DFT results

crystal & space group & system & theory & result & experiment \\
\hline
fluorite-type barium fluoride & - & +2.4% axial strain along [001] at fixed cross-section & GLLB-SC & theoretical lowest direct band-gap energy E_dir 12.64 eV & unstrained BaF2 (Fm-3m): smallest direct gap = 11.0 eV (far-UV reflectance) \\
L21 HfNi2Al & - & - & LDA & electronic DOS in a window of about ±0.2 eV centered on the Fermi energy 0.693 states/eV per atom; Fermi-surface average of v_F 4.004 10⁵ m/s & - \\
Pd & Fm-3m & at 20 GPa & LDA & electronic DOS in a window of about ±0.2 eV centered on the Fermi energy 1.921 states/eV per atom; Fermi-surface average of v_F 3.278 10⁵ m/s & - \\
tetragonal NbSiAs & P4/nmm & (001) biaxial strain, ε = +2% & PBE & theoretical bandgap 0.00 eV & unstrained NbSiAs (P4/nmm): band gap = 0 eV (a metal, no gap) \\